First-principles data

With PBEsol, we obtain for ordered Hf0.5Zr0.5O2 [I41/a] a lattice parameter a of 5.048 angstrom, a lattice constant c of 10.31 angstrom, a ρ_calc of 8.439 g/cm3, a mean nearest-neighbor separation of 2.060 angstrom and an average distance d_avg from Hf to the 4 nearest atoms of 2.056 angstrom.

Calculations on Fe2Co3Ni3 [P-4m2] with LDA yield a lattice parameter a of 3.462 angstrom and a lattice constant c of 6.806 angstrom.

With r2SCAN, we obtain for TiAgZn3P4 [P-43m] a lattice parameter a of 5.624 angstrom.

With r2SCAN, we obtain for a Sb_Si center in silicon-II (1 in 48) a lattice parameter a of 4.779 angstrom, a lattice constant c of 2.733 angstrom, an avg. dopant–NN distance (6 neighbors) of 2.796 angstrom and a change in average atomic volume of 2.202 %.

With PBE, we obtain for strontium iodide (SrI2) [Pnma] a lattice parameter a of 12.57 angstrom, a b-axis lattice constant of 5.035 angstrom and a lattice constant c of 8.511 angstrom. Experimentally, it has a = 12.328, b = 4.92, c = 8.384 Å (diffraction, on the paper's own axes).

With PBEsol, we obtain for vanadium incorporated on the Hf sublattice (site 2 of 2) in ordered HfGe0.5Si0.5O4 [I-4] (1 in 4) a lattice parameter a of 4.756 angstrom, a lattice constant c of 10.20 angstrom, an avg. dopant–NN distance (8 neighbors) of 2.098 angstrom and a change in average atomic volume of -2.885 %.

Calculations on a La_Y center in yttrium dialuminide (YAl2) [Fd-3m] (1 in 8) with r2SCAN yield a lattice parameter a of 7.891 angstrom, an avg. dopant–NN distance (16 neighbors) of 3.335 angstrom and a change in average atomic volume of 1.402 %.

Calculations on Sb2AsClBr2 [Pmn21] with PBE+D3(BJ) yield a lattice parameter a of 4.072 angstrom, a b-axis lattice constant of 8.750 angstrom, a lattice constant c of 9.298 angstrom, a ρ_calc of 5.150 g/cm3 and a mean spacing of neighbouring layers of 8.750 angstrom.

With PBEsol, we obtain for HfZr2Ti3N6 [C2/m] a lattice parameter a of 10.31 angstrom, a b-axis lattice constant of 3.103 angstrom, a lattice constant c of 8.764 angstrom, a ρ_calc of 7.720 g/cm3, a mean nearest-neighbor separation of 2.127 angstrom and an interaxial angle β in the conventional cell of 115.4 degrees.

With r2SCAN, we obtain for a Ga_Al center (site 3 of 3) in ordered In0.5Al0.5As0.5Sb0.5 [P3m1] (1 in 9) a lattice parameter a of 4.325 angstrom, a lattice constant c of 21.38 angstrom, an avg. dopant–NN distance (4 neighbors) of 2.606 angstrom and a change in average atomic volume of -0.087 %.

With PBE, we obtain for Ta3Mo2C5 [Immm] a lattice parameter a of 3.123 angstrom, a b-axis lattice constant of 4.437 angstrom, a lattice constant c of 15.74 angstrom, a ρ_calc of 12.11 g/cm3, a mean nearest-neighbor separation of 2.211 angstrom and an average distance d_avg from Mo to the 6 nearest atoms of 2.222 angstrom.

Calculations on Hf2TiN3 [Immm] with PBE yield a lattice parameter a of 3.162 angstrom, a b-axis lattice constant of 4.461 angstrom, a lattice constant c of 9.456 angstrom, a ρ_calc of 11.13 g/cm3, a mean nearest-neighbor separation of 2.218 angstrom and a minimum distance between any two atoms of 2.215 angstrom.